Calculated properties

With r2SCAN, we obtain for ZrTi5N6 (C2/m, no. 12) (-1% (001) biaxial strain) a density of states within about 0.4 eV of the Fermi energy of 0.407 states/eV per atom, a strain energy of 3.555 meV atom⁻¹ and a mean biaxial stress (tension positive) of -5.604 GPa. Calculations on AlIn3O6 (R3, no. 146) (+1.6% (0001) biaxial strain, out-of-plane dimension fixed) with PET-OMat-S (machine-learned potential) yield a strain energy of 7.854 meV atom⁻¹ and a mean biaxial stress (tension positive) of 6.363 GPa. Calculations on diamond cubic elemental silicon (Fd-3m, no. 227) with SevenNet-0 (machine-learned potential) (remark: without LO-TO splitting) yield a highest optical phonon frequency at Γ of 417 cm⁻¹. When Si (Fd-3m) is measured, the highest zone-centre phonon is 520 cm⁻¹ (diamond cubic, single crystal, micro-Raman). With PBE, we obtain for YLuAl2O6 (I-42m) a lattice parameter along the a axis of 5.224 Å, a c of 7.425 Å, a mass per unit volume of 6.782 g/cc and an average nearest-neighbour interatomic distance of 1.967 Å. With PBEsol, we obtain for RbPbI2Br (P4/mmm) a lattice parameter along the a axis of 6.272 Å, a c of 5.816 Å, a mass per unit volume of 4.545 g/cc, an average nearest-neighbour interatomic distance of 3.273 Å, a shortest center-to-vertex distance in the Rb coordination polyhedron of 4.277 Å and a d_max from Rb to its first coordination shell of 4.435 Å. Calculations on Li4Sr (P63/mmc, no. 194) (-2.4% axial strain in the [0001] direction) with PET-OMat-S (machine-learned potential) yield a strain energy of 0.893 meV atom⁻¹ and a uniaxial stress (+ tensile, − compressive) of -0.435 GPa. With PBEsol, we obtain for Cu (Fm-3m) a bulk modulus B of 166 GPa. Measurements on Cu (Fm-3m) find a bulk modulus of 137 GPa. Calculations on an ultrathin sheet of ZrSnSe3Te with PBE (remark: doubtful) yield a density of states within about 0.2 eV of the Fermi energy of 0.175 states/eV per atom. Calculations on zirconium(IV) oxide (ZrO2) (P42/nmc, no. 137) with LDA yield a lowest zone-center optical phonon frequency (negative if imaginary) of 143.2 cm⁻¹. Calculations on ZnHgSeTe (Pmm2, no. 25) (+1% (100) biaxial strain) with PBE (remark: without LO-TO splitting) yield a highest optical phonon frequency at Γ of 166 cm⁻¹. With PBE, we obtain for zinc-blende gallium mononitride (F-43m, no. 216) a computed VBM–CBM gap of 1.56 eV. As measured, it has a band gap of 3.3 eV (zincblende, low temperature). Calculations on AgAl (P213) with PBE (remark: without LO-TO splitting) yield a highest optical phonon frequency at Γ of 262 cm⁻¹.